DFT results

- trigonal Al2 Cu1 (space group P-3m1, No. 164), +4.5% biaxial strain in the (11-20) plane: DFT (PBEsol) mean atomic volume 15.1 Å³ per atom; vs expt.: unstrained Al2 Cu1 (I4/mcm): volume 14.96 Å³/atom (diffraction)
- rhombohedral F3 Ga2 In2 Sb3 (space group R3, No. 146): PET-MAD-S 1.6 (machine-learned potential) mean atomic volume 22.7 Å³ per atom
- tetragonal Al4 Au1 Cu1 (space group I422, No. 97), +1% uniaxial strain along [001]: DFT (PBEsol) mean atomic volume 16.1 Å³ per atom
- tetragonal Nb1 O6 Sr2 Ti1 (space group P4/mmm, No. 123): DFT (PBEsol) mean atomic volume 12.4 Å³ per atom
- cubic Co5 Cu1 S8 (space group F-43m, No. 216), +0.5% biaxial strain in the (111) plane: DFT (PBEsol) mean atomic volume 14.1 Å³ per atom
- rhombohedral Al1 Ga1 In1 O6 Sc1 (space group R3, No. 146), +0.5% uniaxial strain along [0001]: DFT (PBEsol) mean atomic volume 10.6 Å³ per atom
- monoclinic Ge1 Hf1 Si3 Ti1 (space group C2, No. 5), +1% uniaxial strain along [100]: DFT (PBEsol) mean atomic volume 15.3 Å³ per atom
- TaNb2TiCo8 (space group P3m1), +1.5% uniaxial strain along [0001]: DFT (PBE) mean atomic volume 12.6 Å³ per atom
- tetragonal AuO2 (gold dioxide) (space group P42/mnm, No. 136): DFT (LDA) mean atomic volume 11.7 Å³ per atom
- hexagonal C2 Si1 Ta1 (space group P63mc, No. 186): MACE-MPA-0 (machine-learned potential) mean atomic volume 12.5 Å³ per atom
- ZnCo (space group Pm-3m): DFT (PBEsol) mean atomic volume 11.4 Å³ per atom
- AlB7N8 (space group Fmm2), at 2 GPa: r²SCAN+D3(BJ) mean atomic volume 8.9 Å³ per atom
- tetragonal Mg1 Mn1 Se2 (space group P-4m2, No. 115): PBE+U mean atomic volume 27.0 Å³ per atom
- Ge6SiC5 (space group Cm): SevenNet-0 (machine-learned potential) (remark: doubtful: it relaxed to a cell whose proportions differ from the given one's by over 8%) mean atomic volume 13.4 Å³ per atom
- tetragonal In1 K1 O6 Ti2 (space group I-42m, No. 121), at 4 GPa: DFT (PBE) mean atomic volume 11.4 Å³ per atom
- δ-TaN (space group Fm-3m): DFT (PBE) mean atomic volume 10.8 Å³ per atom; vs expt.: TaN (P6/mmm): volume 11.31 Å³/atom (diffraction)
- monoclinic O1 S3 Zn4 (space group Cm, No. 8), +2.4% biaxial strain in the (010) plane: PET-OMAD-S (machine-learned potential) mean atomic volume 17.7 Å³ per atom
- tetragonal Ca2 Cl7 Rb3 (space group I4/mmm, No. 139): revPBE+D3(BJ) mean atomic volume 32.6 Å³ per atom
- TiTaWCo9 (space group P3m1), +2.4% uniaxial strain along [0001]: PET-OMat-S (machine-learned potential) mean atomic volume 11.9 Å³ per atom
- orthorhombic Au1 I1 Te2 (space group Pmma, No. 51): PET-MAD-S 1.6 (machine-learned potential) mean atomic volume 31.8 Å³ per atom; vs expt.: volume 30.24 Å³/atom (diffraction)
- rhombohedral As2 Os1 Pb1 (space group R3m, No. 160), at 4 GPa: DFT (PBEsol) mean atomic volume 24.2 Å³ per atom
- rhombohedral In2 N1 Sb1 (space group R3m, No. 160), -1.5% uniaxial strain along [11-20]: DFT (r2SCAN) mean atomic volume 24.0 Å³ per atom
- Ga2PAs (space group F-43m): GFN1-xTB (tight binding) mean atomic volume 23.2 Å³ per atom
- cubic SrVO3: SevenNet-0 (machine-learned potential) mean atomic volume 11.9 Å³ per atom; vs expt.: volume 11.35 Å³/atom (diffraction)